Calculations on Mn3Al10 in P63/mmc with r2SCAN yield a calculated band gap of 0.00 eV.

Calculations on B2 ScRu (face: (1 1 0), rich: Ru) with r2SCAN yield a surface energy of the most stable (110) termination in the Ru-rich limit of 1.77 J m-2 and a (110) work function (most stable termination, Ru-rich limit) of 3.48 eV.

Calculations on LaGaTe2 in R-3m, no. 166 with r2SCAN+rVV10 yield a total magnetic moment per atom of 0.00 μB/atom.

Calculations on Zr16B in P-3m1 (no spin) with r2SCAN yield a density of 6.31 g/cc, an E_coh per atom of 5.75 eV per atom and a DOS(EF) of 0.675 per eV per atom.

Calculations on Sc2HfS4 in C2/m, no. 12 with r2SCAN+rVV10 yield a ΔHf of -2.05 eV per atom.

Calculations on InMo3S3 in P63/m, no. 176 with r2SCAN yield a ΔHf of -0.61 eV per atom.

With the Wannier-Mott model (on r2SCAN's masses and permittivity), we obtain for LiAlSi in F-43m (remark: by the Wannier-Mott model) a calculated exciton binding energy Eb accounted for in the optical band gap of 0.01 eV.

With r2SCAN, we obtain for Mn2CoGe(100) in Imm2, no. 44 a work function φ of 3.89 eV.

Calculations on TiNb2C2 in R-3m, no. 166 with r2SCAN, quasi-harmonic to first order yield an average linear CTE at room temperature (r2SCAN) of 5.1 10⁻⁶/K, a mean linear CTE (300–1000 K, r2SCAN) of 6.2 10⁻⁶/K, a Grüneisen γ (300 K, r²SCAN) of 1.41 and a constant-volume thermal pressure coefficient at room temperature from the r2SCAN functional of 3.51 MPa/K.

With HSE06, we obtain for Rb3BiSe3 in P213, no. 198 a calculated minimum direct band gap of 2.89 eV and a calculated band gap including spin-orbit coupling of 2.54 eV.

With r2SCAN+rVV10, we obtain for MoSi2-type Ti2Zn in I4/mmm, no. 139 a ΔHf of -0.18 eV per atom.

With r2SCAN, harmonic, we obtain for LaTaN3 in P21/c, no. 14 a lowest zone-centre optical mode frequency calculated with r2SCAN (negative if imaginary) of 50 cm⁻¹, a highest optical phonon frequency at the Gamma point calculated with r2SCAN without LO/TO splitting of 898 cm⁻¹, a lowest cell-doubling phonon frequency (r2SCAN, negative if imaginary) of 57 cm⁻¹, a most negative vibrational frequency with the r2SCAN meta-GGA (0 if all frequencies are real) of 0 cm⁻¹, a maximum phonon energy ħω_max (r²SCAN) of 898 cm⁻¹ and a phonon DOS centroid (r2SCAN) of 349 cm⁻¹.

Calculations on TlSrAsO4 in P212121 with an estimate of Ce³⁺'s light (PBEsol ΔSCF and a learned potential's force constants, scaled to measurement) yield an est. Ce(III) 5d-to-4f transition energy in emission of 3.31 eV.

Calculations on Sc3Co2Ga9(001) in Immm, no. 71 with r2SCAN (remark: on (001), O next to Sc, H to Ga and Sc) yield a dissociation barrier of adsorbed H2O (r2SCAN) of 0.55 eV, a r2SCAN energy of H2O fragments coadsorbed on neighboring sites of -1.43 eV and a H2O dissociation TS energy (r2SCAN) of -0.418 eV.

With r2SCAN, we obtain for FeB-type lanthanum monosilicide(110) a work function φ of 2.80 eV.

Calculations on ScMgAl2 in P4/mmm, no. 123 with r2SCAN yield a density of 2.75 g/cc, a signed distance to the hull of all other phases (positive above) of 38 meV/atom, an E_coh per atom of 3.59 eV per atom and a DOS(EF) of 0.30 per eV per atom.

Calculations on InGaS3 in Cmc21, no. 36 with optB86b-vdW yield a ΔHf of -0.66 eV per atom.

Calculations on the (112) surface of Sr2Ca2In2N in I41/amd with r2SCAN yield a specific surface energy of 0.71 J m-2.

With the study of a molecule's splitting in DFT (r2SCAN, on a path from the gas that only a learned potential relaxed), we obtain for GdNiC2(100) in Amm2, no. 38 (remark: on (100)) a dissociative adsorption barrier of gas-phase H2 (r2SCAN) of 0 eV.

Calculations on Eu2PdGe in Amm2 with r2SCAN+rVV10 yield a K0 of 50 GPa.

Calculations on LiIn(CN2)2 in Pbcn, no. 60 with r2SCANh yield a calculated band gap of 4.23 eV.

Calculations on RbAg3Te2 in C2/m, no. 12 with r2SCANh yield a calculated band gap of 1.15 eV.

Calculations on Mn3InN in Pm-3m, no. 221 with PBEsol yield an atomic volume of 11.4 Å3/atom.

Calculations on Ga2Si2O7 in C2/c, no. 15 with HSE06 yield a calculated band gap of 5.94 eV.

With a fit to the RPA's screening (on r2SCAN's bands), we obtain for K2CdO2 in Pbcn, no. 60 an inverse screening length μ of 1.30 Å⁻¹.

With r2SCAN, we obtain for LiThCu4 in F-43m, no. 216 a modulus of rigidity of 38 GPa and a Young's modulus (Y) of 102 GPa.

With HSE06, we obtain for Cu2CdGeSeS3 in Pmn21 a calculated minimum direct band gap of 1.46 eV, a calculated band gap including spin-orbit coupling of 1.45 eV, a density of 4.84 g/cc and a signed distance to the hull of all other phases (positive above) of 8 meV/atom.

With r2SCAN, we obtain for Fe10AlB3 in Fm-3m, no. 225 (remark: with most of the surface rearranged) a crystal elongation from the Wulff construction of 1, a degree of flatness of the equilibrium particle shape of 1, a mean specific surface energy of the Wulff polyhedron of 2.38 J m-2, a formation energy of a 5 nm nanoparticle of 0.073 eV per atom and an equilibrium crystal shape (ECS) sphericity Ψ of 0.98.

When CuS (P63/mmc) is measured, the volume is 16.96 Å³/atom (295 K, diffraction). With r2SCAN, we obtain for covellite CuS in P63/mmc an atomic volume of 16.8 Å3/atom.

With r2SCAN, we obtain for MnFeGa in P63/mmc, no. 194 a resistivity × mean free path (ρλ) of 16.1 10⁻¹⁶ Ω m², a ρλ along the best axis of 14.7 10⁻¹⁶ Ω m², a resistivity times electron mean free path along the axis where the product is largest of 20.1 10⁻¹⁶ Ω m² and a transport spin polarisation Pt (negative for minority spin) of 96 %.

With B3LYP, we obtain for ordered Sn0.9375Ge0.0625O2 in Fmmm, no. 69 a density of 6.72 g/cc and a signed distance to the hull of all other phases (positive above) of 14 meV/atom.

Calculations on W15MnB16 in C2, no. 5 with r2SCAN yield a largest atomic magnetic moment of 2.88 Bohr magnetons, a volume magnetization μ0M of 0.00 T, a magnitude of the spin polarisation of the Fermi-level density of states of 0.00 % and an E(lowest non-FM order) − E(FM) of -6 meV per magnetic atom.